According to HSEsol, YCu16Zn7AlSi7Te32 (#8) has a net magnetic moment of 0.00 μB/atom.

At the r²SCAN+U level, α-SrCr2O4 shows a bulk modulus of 134 GPa.

At the r²SCAN+U level, Ni8Cr2O11 (#147) shows a net magnetic moment of 0.00 μB/atom.

At the hybrid DFT (HSE06) level, T′-La2PdO4 (I4/mmm) shows a volume of 14.7 Å³/atom. When La2PdO4 (I4/mmm) is measured, the volume is 14.82 Å³/atom (diffraction).